DFT results

GGA-PBEsol run on LuVPO (space group Pmma), constrained to the LuVAsO lattice finished: bulk modulus = 85 GPa
HSE run on Rb2MnBr4 (space group I4/mmm) (remark: not the ground state) finished: bulk modulus = 17 GPa
HSE run on ScHfAu4Si2 (space group Amm2), constrained to the ScHfPt4Si2 lattice finished: density of states within about 0.2 eV of the Fermi level = 0.208 states/eV per atom
PBEsol+D3(BJ) run on Au2CdSiTe4 (space group I-42m) (remark: without LO-TO splitting) finished: top optical phonon = 345 cm⁻¹
GGA-PBEsol run on Fe3AlGe2 (space group P6/mmm), spins ferromagnetic finished: net moment = 0.7 μB per atom
HSE run on NaClF (space group I4/mmm), under biaxial strain of +1.6% in the (110) plane, other dimensions fixed finished: mean distance to the nearest neighbour = 2.194 Å, shortest distance from Na to its first shell of neighbours = 2.297 Å, longest distance from Na to its first shell of neighbours = 2.422 Å
HSE run on ordered Zr0.75Ti0.25Sb (space group P-3m1) finished: density of states within about 0.4 eV of the Fermi level = 0.434 states/eV per atom
vdW-DF2 run on Cu2CdSiSe4 (space group I-42m) finished: volume = 25 Å³ per atom
PET-MAD-S 1.6 (machine-learned potential) run on Ga2Al2N3Sb (space group R3m) (remark: doubtful: the cell is unstable against strain in DFT) finished: bulk modulus = 98 GPa
optPBE-vdW run on Co3Pt2Cu (space group C2/m) finished: density of states within about 0.2 eV of the Fermi level = 0.862 states/eV per atom, spin polarisation near the Fermi level = -62.40 %, largest spin moment on one atom = 1.797 μB
r2SCAN+rVV10 run on In2O3 (space group Cmc2_1) finished: volume = 19 Å³ per atom [expt.: In2O3 (R-3c): volume = 12.61 Å³/atom (diffraction)]
r2SCAN+rVV10 run on Mo3WO12 (space group Cm) (remark: doubtful) finished: mean electron mass = 0.92 electron masses